Simulation summary

Q: What does r2SCAN+U give for CuNiO2 in I41/amd?
A: The volume is 9.4 Å³/atom.

Q: What does r2SCAN give for BaAg$_2$SiS$_4$ in No. 121?
A: The volume is 23.1 Å³/atom.

Task: estimate the r2SCAN result for CsLa$_5$Ni$_{12}$Ge$_{12}$ in No. 13.
Answer: volume 18.5 Å³/atom

Experimentally, Zr2Si (I4/mcm) has a volume of 19.39 Å³/atom (diffraction).
Task: estimate the r2SCAN result for Zr$_2$Si in No. 140.
Answer: volume 19.4 Å³/atom